We ran PET-OMat-S (machine-learned potential) on monoclinic In₂GaP₂As (Cm, No. 8) and found that its shear modulus (Hill average) is 32.10 GPa, its Young's modulus (Hill average) is 81.19 GPa, its Poisson's ratio (Hill average) is 0.265, its Vickers hardness (empirical estimate) is 4.847 GPa, its longitudinal speed of sound in a polycrystal is 4.608 km/s and its transverse speed of sound in a polycrystal is 2.607 km/s.
When w-InN is calculated with GFN1-xTB (tight binding), the shear modulus (Hill average) is 28.56 GPa, the Young's modulus (Hill average) is 76.22 GPa, the elastic constant C11 is 118.7 GPa, the elastic constant C12 is 56.94 GPa, the elastic constant C13 is 52.32 GPa and the elastic constant C33 is 130.8 GPa. Experiment gives InN (P63mc) a C12 of 104 GPa (wurtzite, 300 K). Experiment gives InN (P63mc) a C11 of 225 GPa (film, grazing-incidence inelastic x-ray scattering), a C13 of 108 GPa (film, grazing-incidence inelastic x-ray scattering) and a C33 of 265 GPa (film, grazing-incidence inelastic x-ray scattering).
We ran GGA-PBE on cubic SrZrO3 (Pm-3m) and found that its shear modulus (Hill average) is 89.42 GPa, its Young's modulus (Hill average) is 224.5 GPa, its elastic constant C11 is 311.9 GPa, its elastic constant C12 is 73.52 GPa and its elastic constant C44 is 73.68 GPa. Experiment gives SrZrO3 (perovskite, Pnma) a Young's modulus of 170 GPa.
When cubic TaNbW₄ (F4̄3m, No. 216) is calculated with SevenNet-0 (machine-learned potential), the shear modulus (Hill average) is 55.44 GPa, the Young's modulus (Hill average) is 154.7 GPa, the elastic constant C11 is 299.3 GPa, the elastic constant C12 is 220.2 GPa, the elastic constant C44 is 69.51 GPa and the Poisson's ratio (Hill average) is 0.395.
When trigonal Te (P3121) is calculated with GGA-PBE, the shear modulus (Hill average) is 15.36 GPa, the Young's modulus (Hill average) is 37.25 GPa, the elastic constant C11 is 30.19 GPa, the elastic constant C12 is 7.03 GPa and the elastic constant C13 is 20.68 GPa. As measured, it has a shear modulus of 16 GPa (trigonal), a Young's modulus of 41.2 GPa (291 K), a C11 of 32.7 GPa (trigonal, single crystal, constant electric field), a C12 of 8.45 GPa (single crystal) and a C13 of 24.5 GPa (single crystal).
When trigonal Bi₂InN₃ (P3̄m1, No. 164) is calculated with PET-OMat-S (machine-learned potential), the shear modulus (Hill average) is 53.32 GPa, the Young's modulus (Hill average) is 141.6 GPa, the elastic constant C11 is 199.8 GPa, the elastic constant C12 is 106.5 GPa, the elastic constant C13 is 99.49 GPa and the elastic constant C33 is 222.6 GPa.
When zinc-blende CuCl is calculated with GGA-PBEsol, the shear modulus (Hill average) is 13.30 GPa, the Young's modulus (Hill average) is 37.31 GPa, the Poisson's ratio (Hill average) is 0.403, the longitudinal speed of sound in a polycrystal is 4.307 km/s and the transverse speed of sound in a polycrystal is 1.738 km/s. When CuCl (F-43m) is measured, the shear modulus is 8.9 GPa, the Young's modulus is 24.8 GPa, the Poisson's ratio is 0.396 (zincblende, Hill average from single-crystal stiffnesses, ultrasonic pulse), the longitudinal speed of sound is 3.512 km/s (zincblende, Hill average from single-crystal stiffnesses, ultrasonic pulse) and the transverse speed of sound is 1.456 km/s (zincblende, Hill average from single-crystal stiffnesses, ultrasonic pulse).
When trigonal Cd₇ZnSe₈ (P3m1, No. 156) is calculated with Stillinger-Weber (force field), the shear modulus (Hill average) is 30.63 GPa, the Young's modulus (Hill average) is 77.54 GPa, the elastic constant C11 is 101.0 GPa, the elastic constant C12 is 36.22 GPa, the elastic constant C13 is 30.83 GPa and the elastic constant C33 is 98.81 GPa.
When FeCoNi (Pmm2) is calculated with EAM (force field), the shear modulus (Hill average) is 55.70 GPa and the Young's modulus (Hill average) is 149.1 GPa. In experiments on FeCoNi (alloy, Fm-3m), the shear modulus is 65 GPa (isotropic average from single-crystal sound velocities). In experiments on FeCoNi (Fm-3m), the Young's modulus is 162 GPa (polycrystal).
When hexagonal Sc₂InBi₃ (P6̄m2, No. 187) is calculated with PET-OMat-S (machine-learned potential), the shear modulus (Hill average) is 3.62 GPa, the Young's modulus (Hill average) is 10.58 GPa, the elastic constant C11 is 48.79 GPa, the elastic constant C12 is 38.04 GPa, the elastic constant C13 is 38.84 GPa and the elastic constant C33 is 61.40 GPa.
When monoclinic Hf₃Nb₃C₂N₄ (Cm, No. 8) is calculated with PET-OMat-S (machine-learned potential), the shear modulus (Hill average) is 145.5 GPa, the Young's modulus (Hill average) is 368.1 GPa, the energy relative to the C2/m order with 50% unlike pairs is -6.491 meV/atom, the Poisson's ratio (Hill average) is 0.265, the longitudinal speed of sound in a polycrystal is 6.519 km/s and the transverse speed of sound in a polycrystal is 3.688 km/s.
When Mg2PBr (R-3m) is calculated with MACE-MPA-0 (machine-learned potential), the shear modulus (Hill average) is 18.34 GPa, the Young's modulus (Hill average) is 48.90 GPa, the elastic constant C11 is 100.7 GPa, the elastic constant C12 is 36.01 GPa, the elastic constant C13 is 21.67 GPa and the elastic constant C33 is 83.76 GPa.
We ran BLYP on B1 LaAs and found that its shear modulus (Hill average) is 37.95 GPa, its Young's modulus (Hill average) is 93.92 GPa, its elastic constant C11 is 129.3 GPa, its elastic constant C12 is 24.73 GPa, its elastic constant C44 is 30.56 GPa and its Poisson's ratio (Hill average) is 0.237.
We ran GGA-PBEsol on trigonal TiSiC₂ (P3m1, No. 156) and found that its shear modulus (Hill average) is 80.56 GPa, its Young's modulus (Hill average) is 211.9 GPa, its elastic constant C11 is 345.2 GPa, its elastic constant C12 is 112.7 GPa and its elastic constant C13 is 111.6 GPa.
We ran PET-OMAD-S (machine-learned potential) on Li2PbIn (P4/mmm) and found that its shear modulus (Hill average) is 16.35 GPa, its Young's modulus (Hill average) is 42.18 GPa, its elastic constant C11 is 59.27 GPa, its elastic constant C12 is 14.10 GPa, its elastic constant C13 is 24.31 GPa and its elastic constant C33 is 57.33 GPa.
We ran MACE-MPA-0 (machine-learned potential) on monoclinic CrFeB₈ (P2/m, No. 10) and found that its shear modulus (Hill average) is 201.2 GPa and its Young's modulus (Hill average) is 485.4 GPa.
When tetragonal Ce₂CuS₄ (I4/mmm, No. 139) is calculated with SevenNet-0 (machine-learned potential), the shear modulus (Hill average) is 13.00 GPa, the Young's modulus (Hill average) is 37.10 GPa, the elastic constant C11 is 146.6 GPa, the elastic constant C12 is 44.57 GPa, the elastic constant C13 is 60.22 GPa and the elastic constant C33 is 141.7 GPa.
When tetragonal SrNbRu₂Si₂ (P4mm, No. 99) is calculated with MACE-MPA-0 (machine-learned potential), the shear modulus (Hill average) is 34.66 GPa, the Young's modulus (Hill average) is 92.24 GPa, the elastic constant C11 is 191.3 GPa, the elastic constant C12 is 80.18 GPa, the elastic constant C13 is 68.13 GPa and the elastic constant C33 is 84.80 GPa.
When Fe2PtNi2 (I4mm) is calculated with PET-OMat-S (machine-learned potential), the shear modulus (Hill average) is 86.02 GPa, the Young's modulus (Hill average) is 224.2 GPa, the elastic constant C11 is 342.5 GPa, the elastic constant C12 is 78.29 GPa, the elastic constant C13 is 151.2 GPa and the elastic constant C33 is 262.8 GPa.
We ran rigid-ion Morse (force field) on hexagonal Li₈TiO₆ (P6₃cm, No. 185) and found that its shear modulus (Hill average) is 37.62 GPa, its Young's modulus (Hill average) is 100.6 GPa, its elastic constant C11 is 145.0 GPa, its elastic constant C12 is 82.94 GPa, its elastic constant C13 is 75.35 GPa and its elastic constant C33 is 173.2 GPa.
When trigonal Ta₄CN (P3̄, No. 147) is calculated with PET-OMat-S (machine-learned potential), the shear modulus (Hill average) is 121.2 GPa, the Young's modulus (Hill average) is 316.8 GPa and the energy relative to the P31m order is -10.10 meV/atom.
When tetragonal Pb₂NbRuO₆ (P4/mmm, No. 123) is calculated with SevenNet-l3i5 (machine-learned potential), the shear modulus (Hill average) is 62.88 GPa, the Young's modulus (Hill average) is 167.1 GPa, the elastic constant C11 is 281.0 GPa, the elastic constant C12 is 96.82 GPa, the elastic constant C13 is 103.6 GPa and the elastic constant C33 is 292.2 GPa.
When LiBaF3 (Pm-3m) is calculated with PBE+D3, the shear modulus (Hill average) is 43.08 GPa, the Young's modulus (Hill average) is 107.4 GPa, the elastic constant C11 is 123.8 GPa, the elastic constant C12 is 44.20 GPa and the elastic constant C44 is 45.42 GPa. As measured, it has a shear modulus of 45.78 GPa (single crystal, 293 K, Hill average of single-crystal constants, ultrasonic pulse), a C11 of 130 GPa, a C12 of 46.5 GPa and a C44 of 48.7 GPa.
When half-Heusler DyPtBi is calculated with PET-OMat-S (machine-learned potential), the shear modulus (Hill average) is 44.47 GPa, the Young's modulus (Hill average) is 113.8 GPa, the elastic constant C11 is 141.5 GPa, the elastic constant C12 is 58.15 GPa, the elastic constant C44 is 46.44 GPa and the Poisson's ratio (Hill average) is 0.279.
When cubic HgTe (F4̄3m, No. 216) is calculated with MACE-MPA-0 (machine-learned potential), the shear modulus (Hill average) is 14.54 GPa, the Young's modulus (Hill average) is 38.70 GPa, the energy relative to the P3121 structure is -148.5 meV/atom, the Poisson's ratio (Hill average) is 0.331, the longitudinal speed of sound in a polycrystal is 2.796 km/s and the transverse speed of sound in a polycrystal is 1.406 km/s. Measurements on HgTe (F-43m) find a shear modulus of 14.6 GPa (290 K, Hill average from single-crystal stiffnesses), a Young's modulus of 39.4 GPa (290 K, Hill average from single-crystal stiffnesses), a Poisson's ratio of 0.344 (isotropic average of measured elastic constants) and a longitudinal speed of sound of 2.76 km/s (298 K).
When CsRbSnI6 (F-43m) is calculated with optB88-vdW (remark: doubtful), the shear modulus (Hill average) is 4.20 GPa, the Young's modulus (Hill average) is 11.58 GPa, the elastic constant C11 is 17.26 GPa, the elastic constant C12 is 15.63 GPa, the elastic constant C44 is 10.40 GPa and the Poisson's ratio (Hill average) is 0.381.
When trigonal Cu₂AlGaO₄ (P3̄m1, No. 164) is calculated with GGA-PBE, the shear modulus (Hill average) is 68.24 GPa, the Young's modulus (Hill average) is 179.6 GPa, the elastic constant C11 is 256.4 GPa, the elastic constant C12 is 84.21 GPa and the elastic constant C13 is 89.14 GPa.
When zinc-blende SiGe is calculated with GGA-PBE, the shear modulus (Hill average) is 55.99 GPa, the Young's modulus (Hill average) is 134.1 GPa, the energy relative to the Imm2 structure is 9.04 meV/atom, the Poisson's ratio (Hill average) is 0.198 and the Vickers hardness (empirical estimate) is 8.455 GPa.
We ran PET-OMat-S (machine-learned potential) on wurtzite AlSb (P6₃mc, No. 186) and found that its shear modulus (Hill average) is 28.02 GPa, its Young's modulus (Hill average) is 70.14 GPa, its elastic constant C11 is 87.85 GPa, its elastic constant C12 is 31.71 GPa, its elastic constant C13 is 21.85 GPa and its elastic constant C33 is 97.07 GPa. When AlSb (F-43m) is measured, the shear modulus is 31.9 GPa and the Young's modulus is 83 GPa (polycrystal, 298 K).
We ran PET-MAD-S 1.6 (machine-learned potential) on In4GaAs5 (R3m) and found that its shear modulus (Hill average) is 26.56 GPa, its Young's modulus (Hill average) is 68.89 GPa, its elastic constant C11 is 96.13 GPa, its elastic constant C12 is 39.01 GPa, its elastic constant C13 is 32.10 GPa and its elastic constant C33 is 109.9 GPa.
When orthorhombic Zn₄HgTe₅ (Imm2, No. 44) is calculated with PET-MAD-S 1.6+D3(BJ) (machine-learned potential), the shear modulus (Hill average) is 21.33 GPa, the Young's modulus (Hill average) is 55.68 GPa, the Poisson's ratio (Hill average) is 0.305, the longitudinal speed of sound in a polycrystal is 3.487 km/s, the transverse speed of sound in a polycrystal is 1.847 km/s and the elastic Debye temperature is 199.6 K.
We ran PET-OMat-S (machine-learned potential) on alpha-Ti (P6₃/mmc, No. 194) and found that its shear modulus (Hill average) is 58.53 GPa, its Young's modulus (Hill average) is 148.7 GPa, its elastic constant C11 is 194.2 GPa, its elastic constant C12 is 45.81 GPa, its elastic constant C13 is 73.69 GPa and its elastic constant C33 is 200.5 GPa. Experimentally, it has a shear modulus of 45 GPa (298 K, annealed), a Young's modulus of 110 GPa (approximate), a C11 of 162 GPa (hexagonal, single crystal, 298 K), a C12 of 92 GPa (hcp, single crystal, 298 K), a C13 of 69 GPa (hcp, single crystal, 298 K) and a C33 of 180.7 GPa (hcp, single crystal, 298 K).